First-principles data

Q: What does HSEsol give for ZnMgO2 (C2/m, #12) (-3% uniaxial strain along [010], other dimensions held)?
A: The calculated smallest direct gap is 4.382 eV.
Experimentally, ZnMgO2 (alloy, P63mc) has a band gap of 4.5 eV (film).

Q: What does r²SCAN give for TiZr2HfN4 (Pmm2, #25)?
A: The density of states within about 0.2 eV of the Fermi level is 0.286 states/eV per atom.

Q: What does r2SCAN+SOC give for Nb5HfN6 (P-6m2, #187)?
A: The density of states within about 0.4 eV of the Fermi level is 0.223 states/eV per atom.

Q: What does vdW-DF2 give for Sr2Sb5As (Cm, #8)?
A: The calculated band gap is 0.00 eV.

Task: estimate the optB88-vdW result for Au2VNb2 (I4/mmm, #139).
Answer: calculated band gap 0.00 eV

Task: estimate the MS1 result for Cs2PdS2 (Immm) (remark: doubtful).
Answer: mean electron effective mass 1.44 electron masses

Task: estimate the GGA-PBEsol result for Zn3SSeTe (Imm2, #44).
Answer: formation energy -0.59 eV per atom

Task: estimate the HSE result for LuZr3In2 (P-3m1) (remark: without LO-TO splitting).
Answer: highest zone-center phonon frequency 196 cm⁻¹

Q: What does SevenNet-0 (machine-learned potential) give for Cu2SrSe2 (P-3m1, #164)?
A: The lowest optical phonon at the zone centre (negative if imaginary) is 34.60 cm⁻¹.

Q: What does r²SCAN give for Pd2TiMg (Fm-3m, #225) (on the lattice of MgHfPd2)?
A: The density of states within about 0.2 eV of the Fermi level is 0.829 states/eV per atom, the mean Fermi velocity is 4.002 10⁵ m/s, the Drude plasma energy (mean over directions) is 4.823 eV and the resistivity times mean free path, ρλ (mean over directions) is 9.241 10⁻¹⁶ Ω m².

Task: estimate the r²SCAN result for Cu3BaO4 (Cmmm, #65) (remark: without LO-TO splitting).
Answer: highest zone-center phonon frequency 593 cm⁻¹

Task: estimate the AM05 result for IrRhZnSn (F-43m).
Answer: calculated band gap 0.00 eV

Q: What does PET-OMAD-S (machine-learned potential) give for BiCs2Rb (Fm-3m, #225)?
A: The lowest optical phonon at the zone centre (negative if imaginary) is 32.66 cm⁻¹.

Q: What does GGA-PBEsol give for Al2Ga2InP5 (R3m, #160)?
A: The transverse speed of sound in a polycrystal is 3.510 km/s and the elastic Debye temperature is 419.6 K.

Q: What does PBEsol0 give for CaLiAs (P-6m2, #187)?
A: The calculated smallest direct gap is 2.658 eV.

Q: What does LDA give for LaNiCuZn (R3m)?
A: The density of states within about 0.2 eV of the Fermi level is 0.705 states/eV per atom and the mean Fermi velocity is 4.040 10⁵ m/s.

Q: What does HSE give for CaCu5 (F-43m) (on the lattice of LaCu5)?
A: The calculated band gap is 0.00 eV.

Q: What does PET-MAD-S 1.6 (machine-learned potential) give for CdAgNaGeSe4 (I-4, #82)?
A: The formation energy is -0.62 eV per atom.

Q: What does GGA-PBEsol give for CdLi2Cl2Br2 (Cmmm, #65)?
A: The formation energy is -1.47 eV per atom.

Task: estimate the HSE result for Mg5SSe4 (Immm, #71).
Answer: calculated band gap 2.69 eV

Task: estimate the GGA-PBEsol result for Zn3CdO4 (R3m, #160).
Answer: bulk modulus 130 GPa

Q: What does PET-OMat-S (machine-learned potential) give for CaPdNiP2 (I-4m2) (+3.6% uniaxial strain along [001])?
A: The lowest optical phonon at the zone centre (negative if imaginary) is 76.25 cm⁻¹.

Q: What does GGA-PBEsol give for WV2Si6 (C222, #21)?
A: The density of states within about 0.2 eV of the Fermi level is 0.476 states/eV per atom, the shear modulus (Hill average) is 162.2 GPa, the Young's modulus (Hill average) is 384.4 GPa, the Poisson's ratio (Hill average) is 0.185, the longitudinal speed of sound in a polycrystal is 7.993 km/s and the transverse speed of sound in a polycrystal is 4.970 km/s.

Q: What does GGA-PBEsol give for Ag3Cu2NaCl6 (C2, #5)?
A: The hole mass (harmonic mean over directions) is 1.306 m_e and the highest zone-centre vibration of the computed cell is 247.6 cm⁻¹.

Q: What does rVV10 give for TiZrHfS6 (P312, #149)?
A: The hole mass (harmonic mean over directions) is 0.629 m_e, the shear modulus (Hill average) is 25.49 GPa, the Young's modulus (Hill average) is 63.22 GPa, the elastic constant C11 is 136.6 GPa and the elastic constant C12 is 29.52 GPa.

Task: estimate the mBEEF result for Ba3GeS5 (P-43m, #215) (remark: doubtful).
Answer: hole mass (harmonic mean over directions) 1.088 m_e

Q: What does GGA-PBEsol give for Ga3Sc4N7 (R3m, #160)?
A: The elastic Debye temperature is 723.5 K.

Q: What does HSE give for Ag5Cr (Cmmm, #65)?
A: The calculated band gap is 0.00 eV.

Q: What does GGA-PBEsol give for Co2W (Immm, #71)?
A: The formation energy is 0.02 eV per atom.

Task: estimate the HSE result for Zn4Cd2SeS5 (P1, #1).
Answer: mean distance from S to its 4 nearest neighbours 2.424 Å

Q: What does MACE-MPA-0+D3(BJ) (machine-learned potential) give for CaCdOTe (P63mc)?
A: The shear modulus (Hill average) is 22.10 GPa, the Young's modulus (Hill average) is 58.23 GPa, the elastic constant C11 is 78.35 GPa, the elastic constant C12 is 38.09 GPa, the elastic constant C13 is 40.11 GPa and the elastic constant C33 is 85.93 GPa.

Task: estimate the LAK result for cubic HfO2 (remark: doubtful: it includes the strain energy of another functional's geometry).
Answer: energy relative to the Pca21 structure 72.92 meV/atom